{"formula": "Bi6ZnO8(SO4)2", "sg": "C2", "xc": "DFT-r2SCAN", "electronic permittivity": 4.32, "ionic permittivity": 19.6, "refractive index": 2.08, "birefringence": 0.175, "reflectance below the gap": 0.123, "electronic polarisability [Å³ per formula unit]": 45.3}
{"formula": "Rb2CuVS4", "sg": "Fddd", "xc": "DFT-HSE06", "electronic permittivity": 4.29, "refractive index": 2.07, "birefringence": 0.413, "reflectance below the gap": 0.122, "electronic polarisability [Å³ per formula unit]": 25.9}
{"formula": "wolframite-type GaTaO4", "sg": "P2/c", "xc": "DFT-r2SCAN", "electronic permittivity": 4.63, "ionic permittivity": 16.7, "refractive index": 2.15, "birefringence": 0.108, "reflectance below the gap": 0.133, "electronic polarisability [Å³ per formula unit]": 8.31}
{"formula": "Ba2P7Br", "sg": "P21/m", "xc": "DFT-HSE06", "electronic permittivity": 6.02, "refractive index": 2.45, "birefringence": 0.065, "reflectance below the gap": 0.177, "electronic polarisability [Å³ per formula unit]": 38.3}
{"formula": "NiAs-type MgSe", "experiment": "MgSe (phase not stated): refractive index = 2.44 (at 589 nm); MgSe (rock salt, Fm-3m): electronic permittivity = 5.9", "xc": "DFT-r2SCAN", "electronic permittivity": 5.82, "ionic permittivity": 9.02, "refractive index": 2.41, "birefringence": 0.003, "reflectance below the gap": 0.171, "electronic polarisability [Å³ per formula unit]": 6.05}
{"formula": "WMoS4", "sg": "Cmm2", "xc": "DFT-HSE06", "electronic permittivity": 10.6, "refractive index": 3.25, "birefringence": 1.426, "reflectance below the gap": 0.281, "electronic polarisability [Å³ per formula unit]": 20.0}
{"formula": "Nd2O2S", "sg": "P-3m1", "xc": "DFT-r2SCAN", "electronic permittivity": 4.88, "ionic permittivity": 8.66, "refractive index": 2.21, "birefringence": 0.002, "reflectance below the gap": 0.142, "electronic polarisability [Å³ per formula unit]": 12.6}
{"formula": "La3AlVS7", "sg": "P63", "xc": "r²SCAN and HSE06", "electronic permittivity": 6.02, "ionic permittivity": 9.23, "refractive index": 2.45, "birefringence": 0.009, "reflectance below the gap": 0.177, "electronic polarisability [Å³ per formula unit]": 41.2}
{"formula": "double perovskite Sr2LuBiO6", "xc": "DFT-HSE06", "electronic permittivity": 4.02, "refractive index": 2.00, "birefringence": 0.009, "reflectance below the gap": 0.112, "electronic polarisability [Å³ per formula unit]": 17.4}
{"formula": "PrTm3S6", "sg": "P21/m", "xc": "DFT-HSE06", "electronic permittivity": 6.04, "refractive index": 2.46, "birefringence": 0.034, "reflectance below the gap": 0.178, "electronic polarisability [Å³ per formula unit]": 34.5}
{"formula": "Y2MoO6", "sg": "I41/acd", "xc": "DFT-r2SCAN", "electronic permittivity": 4.28, "ionic permittivity": 11.6, "refractive index": 2.07, "birefringence": 0.013, "reflectance below the gap": 0.121, "electronic polarisability [Å³ per formula unit]": 14.4}
{"formula": "Sr3MgSi2O8", "sg": "P-3m1", "xc": "DFT-HSE06", "electronic permittivity": 2.99, "refractive index": 1.73, "birefringence": 0.041, "reflectance below the gap": 0.072, "electronic polarisability [Å³ per formula unit]": 17.0}
{"formula": "CaHfO3", "sg": "R-3", "xc": "DFT-r2SCAN", "electronic permittivity": 3.69, "ionic permittivity": 9.34, "refractive index": 1.92, "birefringence": 0.106, "reflectance below the gap": 0.100, "electronic polarisability [Å³ per formula unit]": 7.62}
{"formula": "orthorhombic CsPbCl3", "sg": "Pnma", "xc": "r²SCAN and r²SCAN+rVV10", "electronic permittivity": 3.52, "ionic permittivity": 12.0, "refractive index": 1.88, "birefringence": 0.035, "reflectance below the gap": 0.093, "electronic polarisability [Å³ per formula unit]": 18.8}
{"formula": "NH4VO(PO4)·H2O", "sg": "P21", "xc": "DFT-HSE06", "electronic permittivity": 2.71, "refractive index": 1.65, "birefringence": 0.099, "reflectance below the gap": 0.060, "electronic polarisability [Å³ per formula unit]": 11.7}
{"formula": "K3NiO2", "sg": "P42/mnm", "xc": "DFT-HSE06", "electronic permittivity": 3.02, "refractive index": 1.74, "birefringence": 0.043, "reflectance below the gap": 0.073, "electronic polarisability [Å³ per formula unit]": 12.1}
{"formula": "CaAu2(SO4)4", "sg": "C2/m", "xc": "DFT-HSE06", "electronic permittivity": 2.93, "refractive index": 1.71, "birefringence": 0.374, "reflectance below the gap": 0.069, "electronic polarisability [Å³ per formula unit]": 30.8}
{"formula": "YF3", "sg": "P63cm", "experiment": "YF3 (Pnma): electronic permittivity = 2.289 (along a, 295 K, polarized infrared reflectance), refractive index = 1.46 (at 2500 nm)", "xc": "DFT-r2SCAN", "remark": "has imaginary modes", "electronic permittivity": 2.66, "refractive index": 1.63, "birefringence": 0.010, "reflectance below the gap": 0.057, "electronic polarisability [Å³ per formula unit]": 3.90, "highest polar longitudinal frequency [cm-1]": 505}
{"formula": "Sr3TeSe2", "sg": "P-3m1", "xc": "r²SCAN and r²SCAN+rVV10", "electronic permittivity": 4.99, "ionic permittivity": 5.33, "refractive index": 2.23, "birefringence": 0.009, "reflectance below the gap": 0.145, "electronic polarisability [Å³ per formula unit]": 26.6}
{"formula": "α-CsHF2", "sg": "I4/mcm", "xc": "DFT-r2SCAN", "electronic permittivity": 2.06, "ionic permittivity": 4.98, "refractive index": 1.44, "birefringence": 0.002, "reflectance below the gap": 0.032, "electronic polarisability [Å³ per formula unit]": 4.56}
{"formula": "SrCoF4", "sg": "I41/a", "experiment": "SrCoF4 (phase not stated): refractive index = 1.492 (at 589 nm, middle principal value)", "xc": "r²SCAN+U and HSE06", "electronic permittivity": 2.20, "ionic permittivity": 9.08, "refractive index": 1.48, "birefringence": 0.002, "reflectance below the gap": 0.038, "electronic polarisability [Å³ per formula unit]": 5.87}
{"formula": "MgMo3S4", "sg": "P-1", "xc": "DFT-r2SCAN", "electronic permittivity": 11.5, "ionic permittivity": 7.73, "refractive index": 3.39, "birefringence": 0.279, "reflectance below the gap": 0.296, "electronic polarisability [Å³ per formula unit]": 26.3}
{"formula": "Pb3ZrTi2O9", "sg": "Cm", "xc": "DFT-HSE06", "electronic permittivity": 5.55, "refractive index": 2.36, "birefringence": 0.053, "reflectance below the gap": 0.163, "electronic polarisability [Å³ per formula unit]": 29.1}
{"formula": "K2LiAlH6", "sg": "R-3m", "xc": "DFT-r2SCAN", "electronic permittivity": 3.14, "ionic permittivity": 4.58, "refractive index": 1.77, "birefringence": 0.014, "reflectance below the gap": 0.078, "electronic polarisability [Å³ per formula unit]": 12.1}
{"formula": "C14H20Cl2N2Na2O7S2", "sg": "C2", "xc": "DFT-HSE06", "electronic permittivity": 2.66, "refractive index": 1.63, "birefringence": 0.102, "reflectance below the gap": 0.057, "electronic polarisability [Å³ per formula unit]": 41.8}
{"formula": "Sr3Ga3Ge2NbO14", "sg": "P321", "xc": "DFT-HSE06", "electronic permittivity": 3.29, "refractive index": 1.82, "birefringence": 0.069, "reflectance below the gap": 0.084, "electronic polarisability [Å³ per formula unit]": 32.3}
{"formula": "BaZn2(BO3)2", "sg": "P-1", "xc": "DFT-r2SCAN", "electronic permittivity": 2.93, "ionic permittivity": 8.67, "refractive index": 1.71, "birefringence": 0.106, "reflectance below the gap": 0.069, "electronic polarisability [Å³ per formula unit]": 13.8}
{"formula": "SrSc2O4", "sg": "Cmcm", "xc": "DFT-HSE06", "electronic permittivity": 3.92, "refractive index": 1.98, "birefringence": 0.036, "reflectance below the gap": 0.108, "electronic polarisability [Å³ per formula unit]": 10.4}
{"formula": "Lu2(CN2)3", "sg": "R-3c", "xc": "DFT-HSE06", "electronic permittivity": 3.46, "refractive index": 1.86, "birefringence": 0.530, "reflectance below the gap": 0.091, "electronic polarisability [Å³ per formula unit]": 18.0}
{"formula": "FeAl2", "sg": "Fddd", "experiment": "FeAl2 (P-1): refractive index = 1.74 (at 515 nm, interference layer reflectometry)", "xc": "r²SCAN and HSE06", "electronic permittivity": 33.6, "ionic permittivity": 25.9, "refractive index": 5.80, "birefringence": 0.625, "reflectance below the gap": 0.498, "electronic polarisability [Å³ per formula unit]": 8.55}
{"formula": "Hg2CdS3", "sg": "Cmc21", "xc": "r²SCAN and r²SCAN+rVV10", "electronic permittivity": 7.96, "ionic permittivity": 7.39, "refractive index": 2.82, "birefringence": 0.011, "reflectance below the gap": 0.227, "electronic polarisability [Å³ per formula unit]": 25.4}
{"formula": "FeSO3", "sg": "Pnma", "xc": "r²SCAN+U and HSE06", "electronic permittivity": 3.49, "ionic permittivity": 5.87, "refractive index": 1.87, "birefringence": 0.130, "reflectance below the gap": 0.092, "electronic polarisability [Å³ per formula unit]": 6.13}